Y<sub>2</sub>InP (space group R-3m) / PBEsol / formation energy: -1.06 eV per atom
MgGa<sub>2</sub>Se<sub>4</sub> (space group P-42m) / PET-OMat-S (machine-learned potential) (remark: without LO-TO splitting) / highest zone-center phonon frequency: 284 cm⁻¹
kesterite-type Cu<sub>2</sub>ZnSnS<sub>4</sub>, (001) in-plane biaxial strain of -2.4% / PBEsol (remark: without LO-TO splitting) / highest zone-center phonon frequency: 349 cm⁻¹ [expt.: unstrained Cu2ZnSnS4 (I-4): highest zone-centre phonon = 352 cm⁻¹ (single crystal, polarised Raman scattering)]
YNiAl (space group P-62m) / SevenNet-0 (machine-learned potential) / formation energy: -0.62 eV per atom
YNiB2 (space group Amm2) / MACE-MPA-0 (machine-learned potential) / volume: 13.7 Å³ per atom
KTe (space group Pbam), (001) in-plane biaxial strain of -0.8% / SOGGA11 / computed band gap: 0.96 eV
CoTe2 (space group Pnnm) / r²SCAN / density of states within about 0.2 eV of the Fermi level: 0.886 states/eV per atom
ordered Sr<sub>0.5</sub>Ca<sub>1.5</sub>Rh<sub>3</sub>Mg (space group R3m) / PBEsol / shear modulus (Hill average): 32.43 GPa / Young's modulus (Hill average): 87.57 GPa / highest zone-centre vibration of the computed cell: 346.8 cm⁻¹ / energy of mixing from Ca2Rh3Mg and Sr2Rh3Mg in the R-3m structure: 4.408 meV/atom / Poisson's ratio (Hill average): 0.350 / longitudinal speed of sound in a polycrystal: 4.638 km/s
Ta<sub>2</sub>W<sub>2</sub>Co (space group I4/mmm) / PET-OMat-S (machine-learned potential) (remark: not the ground state) / volume: 15.9 Å³ per atom
Ag<sub>2</sub>ZnSnS<sub>3</sub>Te (space group Cm) / r²SCAN / mean electron effective mass: 0.11 electron masses
Cu3In2GaTe6 (space group Cm) / HSE06 / formation energy: -0.37 eV per atom
BAlAs2 (space group Pmm2), +1.5% biaxial strain in the (001) plane / HSE06 / volume: 18.2 Å³ per atom